First-principles data

CsLiMn3O6 (C2) by r2SCAN+rVV10 -> largest local spin magnetic moment μ_spin 3.593 μ_B
Hf2N2S (P63/mmc, #194), -4.5% biaxial strain in the (0001) plane by DFT (PBEsol) -> calculated electronic band gap 0.86 eV
KMnGeO4 (P21) by PBE+U -> unit-cell edge length a 5.132 Å, lattice parameter b 9.067 Å, lattice parameter c 5.421 Å, lattice parameter β (conventional cell) 113.2 deg
iron palladium (Pm-3m, #221), at 1.5 GPa by DFT (PBEsol) (remark: not the ground state) -> cell volume per atom 13.4 Å^3/atom
ZrMoN2 (R-3m) by PET-OMAD-S (machine-learned potential) -> cell volume per atom 10.7 Å^3/atom
ScLiSTe (Pmm2, #25), -3% biaxial strain in the (001) plane, other dimensions held by DFT (PBEsol) (remark: without LO-TO splitting) -> maximum zone-center phonon frequency (no LO-TO splitting) 455 cm⁻¹
copper gallium sulfide (Ama2, #40) by SevenNet-0+D3(BJ) (machine-learned potential) -> E_f -0.61 eV per atom
LaAsTe3 (P21/m, #11), +3% uniaxial strain along [100] by MACE-MPA-0 (machine-learned potential) (remark: doubtful: it relaxed to a cell whose proportions differ from the given one's by over 8%) -> cell volume per atom 31.3 Å^3/atom
HfW3N4 (Cmmm) by vdW-DF-C09 -> E_f -0.73 eV per atom
Ga2V3N (P4132, #213) by PET-OMat-S (machine-learned potential) -> cell volume per atom 12.0 Å^3/atom
NbSSe, 2D slab, +3% biaxial strain in its plane by DFT (PBE) (remark: doubtful) -> work function φ 6.07 eV
SnSi2O6 (C2, #5), -2.4% biaxial strain in the (010) plane by MACE-MPA-0 (machine-learned potential) -> cell volume per atom 14.3 Å^3/atom
AlYN2 (Pmmn, #59) by DFT (PBEsol) -> cell volume per atom 11.5 Å^3/atom
silica (C2/c, #15), +0.8% biaxial strain in the (010) plane by DFT (PBE) -> me* 0.54 m0; vs experiment: SiO2 (amorphous): electron mass = 0.5 m_e (film, tunnelling effective mass, thermally grown thin oxide, Fowler-Nordheim tunnelling)
Ti4CN (I-4m2, #119), -1% biaxial strain in the (001) plane by rev-vdW-DF2 -> density of states within about 0.2 eV of the Fermi energy 0.509 states/eV per atom
disilicon dinitride oxide (Cmc21, #36), -1% biaxial strain in the (100) plane by DFT (PBEsol) -> frequency of the lowest Γ-point optical mode (negative values denote imaginary frequencies) 191.0 cm⁻¹, mean high-frequency relative permittivity 3.407, directionally averaged long-wavelength refractive index 1.846; vs experiment: unstrained Si2N2O (Cmc21): refractive index = 1.74 (at 589 nm, least principal value)
super-tetragonal bismuth ferrite by mBJ -> magnetization M 0.00 μB/atom; vs experiment: BiFeO3 (perovskite): saturation moment per atom = 0.01 μB (in a saturating field, 5 K, weak ferromagnetism of canted antiferromagnet, epitaxial film, SQUID magnetometry)
B1 lead telluride, at 2 GPa by DFT (PBEsol) -> calculated minimum vertical band gap 0.556 eV; vs experiment: PbTe (rocksalt, Fm-3m) at ambient pressure: smallest direct gap = 0.32 eV (300 K, direct)
niobium arsenide (I41md, #109), -1% biaxial strain in the (001) plane by DFT (PBEsol) -> calculated electronic band gap 0.00 eV; vs experiment: unstrained NbAs (I41md): band gap = 0 eV (a metal, no gap)
hafnium disilicide (Immm, #71) by DFT (PBE) -> calculated electronic band gap 0.00 eV; vs experiment: HfSi2 (Cmcm): band gap = 0 eV (metallic, no gap)
BaZrAu4Al4 (P4mm) by MACE-MPA-0 (machine-learned potential) -> E_f -0.51 eV per atom
InGaNb2S4Se4, sheet, on the lattice of ScInNb2S4Se4 by DFT (r2SCAN) (remark: doubtful) -> CBM depth below vacuum 5.40 eV
Bi2Cd2O7 (C2/m, #12) by PET-MAD-S 1.6 (machine-learned potential) -> cell volume per atom 16.6 Å^3/atom
ordered Sn0.4Ge0.6 (R-3m, #166) by DFT (PBE) -> density of states within about 0.2 eV of the Fermi energy 0.070 states/eV per atom